Calculated properties

With SevenNet-l3i5 (machine-learned potential), we obtain for Cu1 Zn1 [Pmmn, orthorhombic] a formation energy from the elements of -0.1 eV atom⁻¹. Measurements on Cu1 Zn1 (Pm-3m) find a formation enthalpy of -23 kJ/mol. Calculations on Cu1 V7 [I4/mmm, tetragonal] with PET-OMat-S (machine-learned potential) yield an atomic volume of 13 Å³/atom. With SevenNet-0 (machine-learned potential), we obtain for C1 Cu1 N1 Se1 [P63mc, hexagonal] a lowest optical phonon frequency at Γ (imaginary shown as negative) of 20.62 cm-1. Calculations on Al1 Au1 La1 [P-6m2, hexagonal] with rev-vdW-DF2 yield a formation energy from the elements of -0.7 eV atom⁻¹. Calculations on neptunium tetrabromide [I41/amd, tetragonal] with SevenNet-0 (machine-learned potential) yield a bulk modulus of 19 GPa. Calculations on Mo2 Se6 Ti1 [P3m1, trigonal] with GFN1-xTB (tight binding) (remark: doubtful: it relaxed to a cell whose proportions differ from the given one's by over 8%) yield a mean density of states in a window of roughly ±0.2 eV centred on EF of 0.523 states/eV per atom. Calculations on Ag2 Br5 Hf1 I1 [I4mm, tetragonal] with TASK yield a calculated Eg (direct) of 2.885 eV. With OFR2, we obtain for CaPd5AlGa [Cmmm] (remark: doubtful: it includes the strain energy of another functional's geometry) a formation energy from the elements of -0.7 eV atom⁻¹. With HSE06, we obtain for RbKCuP [P21/m] (remark: doubtful) a hole effective mass mh* harmonically averaged over directions of 2.502 m₀. Calculations on C5H4I2OS2 [C2/c, monoclinic] with SevenNet-0+D3(BJ) (machine-learned potential) yield a formation energy from the elements of -0.2 eV atom⁻¹. Calculations on Li1 Mn1 Ru2 [Fm-3m, cubic] with MACE-MPA-0 (machine-learned potential) (remark: not the ground state) yield a polycrystalline longitudinal sound velocity of 5.300 km s⁻¹, a transverse acoustic velocity vT in polycrystalline form of 2.759 km s⁻¹ and an elastic Debye temperature θD of 397.2 K. Calculations on Ni5 Pd1 [P4/mmm, tetragonal] with r2SCAN+rVV10 yield a mean density of states in a window of roughly ±0.2 eV centred on EF of 1.272 states/eV per atom, a spin polarization around the Fermi energy of -76.62 % and a maximum local spin moment of 0.815 μB. With PBEsol, we obtain for B6 N1 P5 [Pmm2, orthorhombic] a formation energy from the elements of -0.4 eV atom⁻¹. Calculations on MoPt3Ni [C2/c] with PBEsol yield a formation energy from the elements of -0.3 eV atom⁻¹. With SevenNet-0 (machine-learned potential), we obtain for Mg2 Se3 Te2 Zn3 [R3m, rhombohedral] a G_Hill of 18.16 GPa, a Young's modulus E in the Hill approximation of 48.19 GPa, a C11 of 74.13 GPa, a C12 of 33.75 GPa, a C13 of 29.93 GPa and a C33 of 81.78 GPa. With HSE06, we obtain for Mn5 Ta4 V1 [P4/mmm, tetragonal] a mean density of states in a window of roughly ±0.2 eV centred on EF of 0.182 states/eV per atom. Calculations on Cd3 In1 [Pm-3m, cubic] ((001) plane strained biaxially by +1.6%) with r2SCAN-L yield an atomic volume of 24 Å³/atom. Calculations on 2H-ScCuO2 [P63/mmc] (+1.5% uniaxial strain along [0001]) with M06-2X (remark: doubtful: the step to a band edge, which was taken from another method's bands, may not hold here) yield a calculated VBM–CBM gap of 7.0 eV. In experiments on unstrained ScCuO2 (3-layer polytype, R-3m), the optical gap is 3.88 eV (powder, UV-vis absorption spectra). Calculations on Ge3Bi2Te6 [R3m] (-0.75% uniaxial strain along [11-20]) with r2SCAN+rVV10 yield a mean ε_trans of 0.264 %. Calculations on B4 In1 N5 [I-4, tetragonal] with GFN1-xTB (tight binding) yield an atomic volume of 8 Å³/atom. With PBEsol, we obtain for C1 N3 Nb3 Ti1 [P3m1, trigonal] a mean density of states in a window of roughly ±0.2 eV centred on EF of 0.427 states/eV per atom. With r2SCAN, we obtain for Co1 H6 K1 Zn1 [P312, trigonal] (keeping the RbZnCoH6 lattice) a G_Hill of 15.98 GPa, a Young's modulus E in the Hill approximation of 41.08 GPa, a C11 of 90.47 GPa, a C12 of 32.09 GPa and a C13 of 5.86 GPa. With PBEsol, we obtain for Pb2 S1 Te1 [R3m, rhombohedral] ((0001) plane strained biaxially by -1%) a ΔE vs. the undeformed cell of 1.371 meV/atom and a mean biaxial stress (tension positive) of -0.736 GPa. Calculations on gallium sesquisulfide [R-3m, rhombohedral] (under 3 GPa) with HSE06+D3(BJ) yield a calculated Eg (direct) of 1.361 eV. As measured, Ga2S3 (monoclinic, Cc) at ambient pressure has a band gap of 3.05 eV (single crystal, 300 K, thermoreflectance). With rev-vdW-DF2, we obtain for S1 Se1 V1 [P63mc, hexagonal] (remark: not the ground state; doubtful) a C33 of 50.93 GPa, a C44 of 13.28 GPa and a ν_VRH of 0.232. Calculations on Cd1 Hg1 Se8 Si2 Tl4 [P-42m, tetragonal] with r2SCAN yield a strong-absorption onset (α = 10 μm⁻¹) of 2.225 eV, a reflectance at 589 nm of 30.98 %, a 589 nm refractive index of 3.477, a 193 nm refractive index of 1.691 and an extinction coefficient at 193 nm of 1.981. With PBEsol+DMFT, we obtain for Fe1 Ge1 Mn1 [Pmmn, orthorhombic] ((001) plane strained biaxially by +0.8%) a calculated VBM–CBM gap of 0.0 eV. With PET-MAD-S 1.6 (machine-learned potential), we obtain for F4 Nb3 O8 V1 [Pmm2, orthorhombic] (remark: without LO-TO splitting) a highest optical phonon frequency at Γ of 1021 cm-1. With r2SCAN, we obtain for Zr6GeP2 [P-62m] a formation energy from the elements of -1.0 eV atom⁻¹. With WC, we obtain for Ag3Zn8 [C2/m] a mean density of states in a window of roughly ±0.4 eV centred on EF of 0.231 states/eV per atom. Calculations on Be3 Cd3 S2 Se4 [P3m1, trigonal] with M11 yield a calculated VBM–CBM gap of 6.7 eV. Calculations on Sr4Ga6O12S [I-43m] with HSE06 yield a calculated Eg (direct) of 3.838 eV.